Simulation summary

Q: What does DFT (r2SCAN) give for Ca substituting for La in LaZnSbS (space group R-3m) (1 in 8)?
A: The lattice parameter a is 4.582 angstrom, the c-axis length is 35.65 angstrom, the mean distance between the dopant and its 4 nearest neighbours is 2.765 angstrom and the volume change per atom is 0.033 %.

Task: estimate the DFT (PBEsol) result for a strontium dopant on a europium site (Sr_Eu) in EuIrAl4Si2 (space group #123) (1 out of 4).
Answer: lattice parameter a 4.177 angstrom, c-axis length 8.206 angstrom, mean distance between the dopant and its 16 nearest neighbours 3.312 angstrom and volume change per atom 0.708 %

Q: What does DFT (r2SCAN) give for an arsenic dopant on a silicon site (As_Si) (site 3 of 5) in Ti4Nb4Si5Ge3 (space group #6) (1 out of 10)?
A: The lattice parameter a is 8.944 angstrom, the b is 3.559 angstrom, the c-axis length is 8.907 angstrom and the volume change per atom is 1.184 %.

Q: What does DFT (r2SCAN) give for a platinum dopant on a nickel site (Pt_Ni) (site 2 of 3) in Fe2Pd3Ni3 (space group #47) (1 out of 12)?
A: The lattice parameter a is 3.690 angstrom, the b is 3.734 angstrom, the c-axis length is 7.474 angstrom, the mean distance between the dopant and its 12 nearest neighbours is 2.644 angstrom and the volume change per atom is 1.401 %.

Task: estimate the DFT (r2SCAN) result for ordered Ge2.5Si4.5C (space group #25).
Answer: lattice parameter a 3.720 angstrom, b 14.93 angstrom and c-axis length 5.259 angstrom

Task: estimate the r2SCAN+D3(BJ) result for WSTe (space group #187).
Answer: lattice parameter a 3.333 angstrom and c-axis length 13.32 angstrom

As measured, Ag3O (P-31m) has a = 5.318, c = 4.951 Å (diffraction).
Task: estimate the DFT (r2SCAN) result for Ag3O (space group P-31m).
Answer: lattice parameter a 5.322 angstrom and c-axis length 4.970 angstrom

Task: estimate the DFT (r2SCAN) result for a molybdenum dopant on a titanium site (Mo_Ti) (site 1 of 5) in Ti5Ga11 (space group #99) (10% Mo-doped).
Answer: lattice parameter a 3.851 angstrom, c-axis length 16.52 angstrom, mean distance between the dopant and its 12 nearest neighbours 2.809 angstrom and volume change per atom -0.496 %

Q: What does DFT (r2SCAN) give for Si7Ge2Sn5 (space group #8)?
A: The lattice parameter a is 7.207 angstrom, the b is 4.161 angstrom and the c-axis length is 23.93 angstrom.

Task: estimate the DFT (r2SCAN) result for a zinc dopant on a gallium site (Zn_Ga) in CrCo2Ga Heusler alloy (1 out of 8).
Answer: lattice parameter a 5.670 angstrom, mean distance between the dopant and its 8 nearest neighbours 2.465 angstrom and volume change per atom -0.175 %

Task: estimate the DFT (r2SCAN) result for a titanium dopant on a zirconium site (Ti_Zr) in ZrIrPdAl (space group #216) (1 out of 8).
Answer: lattice parameter a 6.351 angstrom, mean distance between the dopant and its 8 nearest neighbours 2.651 angstrom and volume change per atom -1.206 %

Task: estimate the DFT (r2SCAN) result for Y3Au2Ga (space group #123).
Answer: lattice parameter a 3.574 angstrom, c-axis length 10.80 angstrom, density ρ 8.794 g/cm³, mean nearest-neighbour distance 3.091 angstrom and minimum nearest-neighbour distance 3.079 angstrom

Task: estimate the DFT (r2SCAN) result for Cd substituting for Ti in δ′-Ti2N (space group I41/amd) (1 in 20).
Answer: lattice parameter a 4.154 angstrom, c-axis length 8.867 angstrom, mean distance between the dopant and its 3 nearest neighbours 2.377 angstrom and volume change per atom 1.418 %

Q: What does DFT (r2SCAN) give for a lead dopant on a silicon site (Pb_Si) in CaIr2Si (space group #141) (1 out of 8)?
A: The lattice parameter a is 4.183 angstrom, the c-axis length is 33.93 angstrom, the mean distance between the dopant and its 5 nearest neighbours is 2.663 angstrom and the volume change per atom is 2.915 %.

Q: What does DFT (r2SCAN) give for Cd substituting for Al in ZrAl2Si (space group I4/mmm) (1 in 18)?
A: The lattice parameter a is 3.847 angstrom, the c-axis length is 9.080 angstrom, the mean distance between the dopant and its 12 nearest neighbours is 2.924 angstrom and the volume change per atom is 1.004 %.

Task: estimate the DFT (r2SCAN) result for a lead dopant on a silicon site (Pb_Si) in ScPd5Si (space group #123) (1 out of 4).
Answer: lattice parameter a 3.993 angstrom, c-axis length 7.042 angstrom, mean distance between the dopant and its 8 nearest neighbours 2.619 angstrom and volume change per atom 3.760 %

Task: estimate the DFT (r2SCAN) result for Sr substituting for Cs in Cs2HfBrI5 (space group I4mm) (1 in 8).
Answer: lattice parameter a 8.399 angstrom, c-axis length 11.22 angstrom, mean distance between the dopant and its 12 nearest neighbours 3.947 angstrom and volume change per atom -1.181 %

Task: estimate the DFT (PBEsol) result for a silicon dopant on a carbon site (Si_C) (site 2 of 2) in Lu4B3C4 (space group #10) (1 out of 16).
Answer: lattice parameter a 3.364 angstrom, b 3.464 angstrom, c-axis length 11.88 angstrom, average distance from the dopant atom to the nearest neighboring atom 1.919 angstrom and volume change per atom 2.515 %

Task: estimate the DFT (r2SCAN) result for Ga substituting for Ni in PdNiGe (space group P4/nmm) (25% Ga).
Answer: lattice parameter a 3.659 angstrom, c-axis length 6.335 angstrom, mean distance between the dopant and its 8 nearest neighbours 2.599 angstrom and volume change per atom 4.754 %

Task: estimate the DFT (r2SCAN) result for a molybdenum dopant on a hafnium site (Mo_Hf) (13-fold site) in Hf3Cu (space group #123) (1 out of 24).
Answer: lattice parameter a 3.129 angstrom, c-axis length 7.854 angstrom, mean distance between the dopant and its 13 nearest neighbours 3.010 angstrom and volume change per atom -1.110 %

Q: What does DFT (r2SCAN) give for a lutetium dopant on a palladium site (Lu_Pd) in TiPd2 (space group #139) (1 out of 18)?
A: The lattice parameter a is 3.252 angstrom, the c-axis length is 8.864 angstrom, the mean distance between the dopant and its 14 nearest neighbours is 2.956 angstrom and the volume change per atom is 2.636 %.

Q: What does hybrid DFT (HSE06) give for Au substituting for Zr in ZrO2 (space group P42/nmc) (1 in 16)?
A: The lattice parameter a is 3.612 angstrom, the c-axis length is 5.247 angstrom, the mean distance between the dopant and its 4 nearest neighbours is 1.990 angstrom and the volume change per atom is 2.124 %.

Q: What does r2SCAN+D3(BJ) give for Ti2TeSe6 (space group #12)?
A: The lattice parameter a is 16.41 angstrom, the b is 3.675 angstrom, the c-axis length is 7.546 angstrom, the density ρ is 5.246 g/cm³, the mean nearest-neighbour distance is 2.571 angstrom and the β (conventional cell) is 104.0 °.

Task: estimate the DFT (r2SCAN) result for C substituting for O (site 1 of 3) in Sr2Cu3O5 (space group Cmmm) (5% C).
Answer: lattice parameter a 3.865 angstrom, b 19.62 angstrom, c-axis length 3.519 angstrom, mean distance between the dopant and its 2 nearest neighbours 1.847 angstrom and volume change per atom 1.535 %

Task: estimate the DFT (r2SCAN) result for AgGaSe2O8 (space group C2/m).
Answer: lattice parameter a 8.141 angstrom, b 5.402 angstrom and c-axis length 7.268 angstrom

Task: estimate the hybrid DFT (HSE06) result for Ba2MgBi2 (space group #72).
Answer: lattice parameter a 7.558 angstrom, b 14.60 angstrom, c-axis length 7.187 angstrom, density ρ 6.005 g/cm³, mean nearest-neighbour distance 3.198 angstrom and average distance d_avg from Mg to the 4 nearest atoms 2.944 angstrom

Task: estimate the DFT (r2SCAN) result for an oxygen dopant on a nitrogen site (O_N) (next to 1 Al and 5 Sc) in YSc3Al2N6 (space group #8) (16.7% O-doped).
Answer: lattice parameter a 16.16 angstrom, b 3.085 angstrom, c-axis length 5.537 angstrom, mean distance between the dopant and its 6 nearest neighbours 2.269 angstrom and volume change per atom -0.042 %

Q: What does DFT (r2SCAN) give for a zirconium dopant on a barium site (Zr_Ba) in Ba2CuO3 (space group #71) (1 out of 10)?
A: The lattice parameter a is 3.653 angstrom, the b is 4.043 angstrom, the c-axis length is 13.46 angstrom, the mean distance between the dopant and its 7 nearest neighbours is 2.272 angstrom and the volume change per atom is -2.637 %.

Task: estimate the r2SCAN+D3(BJ) result for an arsenic dopant on a selenium site (As_Se) (site 1 of 2) in In4S3Se2Te (space group #8) (1 out of 6).
Answer: lattice parameter a 6.942 angstrom, b 3.861 angstrom, c-axis length 18.83 angstrom, mean distance between the dopant and its 3 nearest neighbours 2.693 angstrom and volume change per atom -1.804 %

Measurements on AlSb (F-43m) find a = 6.136 Å (sphalerite, 298 K).
Task: estimate the DFT (r2SCAN) result for AlSb (space group F-43m).
Answer: lattice parameter a 6.178 angstrom

Task: estimate the DFT (PBEsol) result for a tellurium dopant on a selenium site (Te_Se) (site 3 of 4) in In2Cu2Hf3Se8 (space group #2) (1 out of 16).
Answer: lattice parameter a 3.754 angstrom, b 7.387 angstrom, c-axis length 13.15 angstrom, mean distance between the dopant and its 3 nearest neighbours 2.788 angstrom and volume change per atom 1.116 %

Q: What does DFT (r2SCAN) give for cadmium(II) sulfide (space group #160)?
A: The lattice parameter a is 4.161 angstrom and the c-axis length is 30.48 angstrom.